HSE06 hybrid DFT gives LiHSe [Cc, monoclinic] (-1.6% uniaxial strain parallel to [001]) an a-axis lattice constant of 5.894 Å, a cell parameter along the b axis of 5.895 Å, a c of 6.293 Å, a ρ of 2.645 g cm⁻³, a mean nearest-neighbour distance of 1.844 Å and a shortest H–X distance (X in the first shell) of 1.467 Å.
Experimentally, Ru (hcp, P63/mmc) has a density of 12.3 g/cm³ (300 K). r2SCAN meta-GGA predicts that Ru [R-3m, rhombohedral] has an a-axis lattice constant of 2.699 Å, a c of 19.30 Å, a ρ of 12.40 g cm⁻³ and a mean nearest-neighbour distance of 2.625 Å.
Experimentally, Ca3PCl3 (Pm-3m) has a = 5.683 Å (Mg3NF3 type, powder, X-ray diffraction). r2SCAN meta-GGA predicts that Ca3PCl3 perovskite has an a-axis lattice constant of 5.688 Å, a ρ of 2.324 g cm⁻³ and a mean nearest-neighbour distance of 2.844 Å.
r²SCAN+D3(BJ) predicts that Ti2ZrSe6 [R-3, rhombohedral] (+3% biaxial strain parallel to (0001)) has an a-axis lattice constant of 6.472 Å, a c of 17.92 Å, a ρ of 5.064 g cm⁻³, a mean nearest-neighbour distance of 2.596 Å, a shortest Se–X distance (X in the first shell) of 2.585 Å and a longest Se bond length in the first coordination shell of 2.690 Å.
DFT (PBEsol) gives Ag2NaKC4N4 [P2/m, monoclinic] an a-axis lattice constant of 6.824 Å, a cell parameter along the b axis of 3.855 Å, a c of 9.350 Å, a ρ of 2.635 g cm⁻³, a mean nearest-neighbour distance of 1.551 Å and an angle β between the conventional lattice vectors a and c of 102.0 degrees.
HSE06 hybrid DFT gives AlIn3As2Sb2 [Cmm2, orthorhombic] (-0.5% uniaxial strain parallel to [010]) an a-axis lattice constant of 8.776 Å, a cell parameter along the b axis of 8.777 Å, a c of 6.243 Å, a ρ of 5.282 g cm⁻³, a mean nearest-neighbour distance of 2.612 Å and a shortest As–X distance (X in the first shell) of 2.518 Å.
r²SCAN+D3(BJ) gives Pt2Sn3S8Se2 [P3m1, trigonal] (-1.5% uniaxial strain parallel to [11-20]) an a-axis lattice constant of 3.640 Å, a c of 28.68 Å, a ρ of 5.913 g cm⁻³, a mean nearest-neighbour distance of 2.506 Å, a shortest Pt–X distance (X in the first shell) of 2.401 Å and a longest Pt bond length in the first coordination shell of 2.487 Å.
DFT (PBEsol) predicts that Al4FeMn3 [P4/mmm, tetragonal] has an a-axis lattice constant of 2.830 Å, a c of 12.20 Å, a ρ of 5.585 g cm⁻³, a mean nearest-neighbour distance of 2.497 Å, a shortest Mn–X distance (X in the first shell) of 2.538 Å and a longest Mn bond length in the first coordination shell of 3.123 Å.
r2SCAN meta-GGA predicts that ScGaAl2N4 [Pmm2] (+2% biaxial strain in the (001) plane) has an a-axis lattice constant of 3.259 Å, a cell parameter along the b axis of 6.534 Å, a c of 4.418 Å, a ρ of 3.966 g cm⁻³, a mean nearest-neighbour distance of 1.943 Å and a shortest Al–X distance (X in the first shell) of 1.919 Å.
r2SCAN meta-GGA predicts that Sc2O3 [C2/m, monoclinic] (remark: doubtful: two programs disagree under PBEsol) has an a-axis lattice constant of 11.82 Å.
r2SCAN meta-GGA gives Sr2Mg3Ga [R-3m] an a-axis lattice constant of 6.215 Å, a c of 15.38 Å, a ρ of 3.079 g cm⁻³, a mean nearest-neighbour distance of 3.287 Å and an average nearest-neighbor distance around Sr (CN = 16) of 3.697 Å.
DFT (PBEsol) predicts that AuZrGe2 [P4/nmm, tetragonal] has an a-axis lattice constant of 3.897 Å, a c of 9.304 Å, a ρ of 10.19 g cm⁻³ and a mean nearest-neighbour distance of 2.766 Å.
r2SCAN meta-GGA predicts that PtNiO3 [R-3, rhombohedral] has an a-axis lattice constant of 5.154 Å, a c of 13.68 Å, a ρ of 9.551 g cm⁻³ and a mean nearest-neighbour distance of 1.993 Å.
r2SCAN meta-GGA predicts that Ta2Cr2C3 [C2/m, monoclinic] (+2% biaxial strain parallel to (010)) has an a-axis lattice constant of 10.54 Å, a cell parameter along the b axis of 2.989 Å, a c of 5.251 Å, a ρ of 10.69 g cm⁻³, a mean nearest-neighbour distance of 2.040 Å and a shortest Cr–X distance (X in the first shell) of 1.969 Å.
r2SCAN meta-GGA gives AgCa2SrN [P4/mmm, tetragonal] an a-axis lattice constant of 4.839 Å, a c of 5.294 Å, a ρ of 3.880 g cm⁻³ and a mean nearest-neighbour distance of 2.666 Å.
Experiment gives RuN2 (Pnnm) a = 4.073, b = 4.888, c = 2.707 Å (on the paper's own axes). r2SCAN meta-GGA predicts that RuN2 [Pnnm, orthorhombic] (+3% uniaxial strain parallel to [001]) has an a-axis lattice constant of 4.024 Å, a cell parameter along the b axis of 4.884 Å, a c of 2.792 Å, a ρ of 7.814 g cm⁻³, a mean nearest-neighbour distance of 1.573 Å and a shortest N–X distance (X in the first shell) of 1.329 Å.